Simulation summary

Task: estimate the LDA result for Mg2Zn3O5 [I-4m2] (-1% biaxial strain in the (001) plane).
Answer: calculated smallest direct gap 1.544 eV
When Zn0.6Mg0.4O (alloy, wurtzite, P63mc) is measured, the optical gap is 4.35 eV (film, 298 K, direct-gap plot, excitonic edge, barrier layer, optical transmittance).

Q: What does PBEsol+D3(BJ) give for As1 Ga3 P2 [P3m1, #156] (-3% biaxial strain in the (0001) plane)?
A: The calculated smallest direct gap is 1.317 eV.

Q: What does PBEsol give for Cu2 Hg1 Se4 Si1 [I4̄2m, #121] (-1.5% biaxial strain in the (001) plane) (remark: doubtful: the gap is so narrow that the bands may be crossed or inverted)?
A: The calculated smallest direct gap is 0.026 eV.

Task: estimate the HSE06 result for Al3 As1 P2 [C222, #21] (at 1.5 GPa).
Answer: calculated smallest direct gap 2.152 eV

Task: estimate the HSE06 result for B2 C2 Sr1 [I4/mcm, #140] (on the lattice of CaB2C2).
Answer: calculated smallest direct gap 1.523 eV

Task: estimate the r2SCAN result for alpha-V₂O₅ (+1% biaxial strain in the (001) plane).
Answer: calculated smallest direct gap 2.389 eV
Measurements on unstrained V2O5 (Pmmn) find a smallest direct gap of 2.3 eV (powder, diffuse reflectance).

Task: estimate the r2SCAN0 result for Zn6SSe4Te [P3m1].
Answer: calculated smallest direct gap 2.365 eV

Task: estimate the PBEsol result for Cd1 Pb4 Te5 [I4/mmm, #139].
Answer: calculated smallest direct gap 0.845 eV

Q: What does HSE06 give for Cu2 O4 Sn1 Zn1 [C2/m, #12]?
A: The calculated smallest direct gap is 2.049 eV.

Q: What does PBE0+SOC give for Pd1 Rb2 S2 [Immm, #71] (+1% uniaxial strain along [100])?
A: The calculated smallest direct gap is 3.511 eV.

Q: What does DD-RSH-CAM give for CsRb2KH4 [P4/mmm]?
A: The calculated smallest direct gap is 4.898 eV.

Q: What does HSE06 give for C2 Li1 O2 [C2/m, #12]?
A: The calculated smallest direct gap is 4.105 eV.